V2NiS4 in C2/m by MGGAC (remark: doubtful: a missing or small moment may come from starting with too little spin, or none) -> mean density of states in a window of roughly ±0.4 eV centred on EF 0.626 states/eV per atom
CuBC4N4 in P-43m by RS-DDH -> calculated Eg 6.11 eV
SnBa in R-3m by HSE12s (remark: doubtful) -> mean density of states in a window of roughly ±0.2 eV centred on EF 0.565 states/eV per atom, mean magnitude of the group velocity on the Fermi surface 7.073 10⁵ m/s
InTlHf2Sc4 in P4/mmm, -0.75% biaxial strain parallel to (001) by HSE12s -> cell volume per atom 23.2 Å³/atom
AlPtLaGe in Cmcm, +1% [010] uniaxial strain by DFT (r2SCAN) -> cell length a 4.340 angstrom, unit-cell edge length b 18.16 angstrom, length of lattice vector c 4.284 angstrom, ρ 8.530 g/cm^3, mean nearest-neighbour distance 2.686 angstrom, minimum first-shell distance around Ge 2.479 angstrom
InCuTe2 in Pmn21, -1.5% biaxial strain parallel to (001) by DFT (r2SCAN) -> cell volume per atom 30.1 Å³/atom; vs experiment: unstrained InCuTe2 (I-42d): volume = 29.33 Å³/atom (diffraction)
PdSc2Sb3 in P-4m2 by DFT (LDA) (remark: doubtful) -> mean density of states in a window of roughly ±0.2 eV centred on EF 0.659 states/eV per atom
CuPt in Cmmm by MEAM (force field) -> total energy with respect to the Pmmn structure -4.36 meV per atom
Cs4Cu2PBi in Amm2 by hybrid DFT (HSE06) -> onset energy of strong light absorption (abs. coeff. 10/μm) 2.264 eV, optical reflectance for 589 nm light 27.86 %, RI at 589 nm 3.226, k (589 nm) 0.168, RI at 193 nm 1.069, k (193 nm) 1.155
NiPt2Ta in I4/mmm by EAM (force field) (remark: doubtful: it relaxed to a cell whose proportions differ from the given one's by over 8%) -> Debye temperature (elastic) 229.6 K
MgAl2PbO6 in P-3m1 by r²SCAN+D3(BJ) -> optical reflectance for 589 nm light 7.935 %, RI at 589 nm 1.763, k (589 nm) 0.161, RI at 193 nm 2.044, k (193 nm) 0.471
RbAsS3 in Immm by DFT (r2SCAN) -> calculated direct band gap 1.615 eV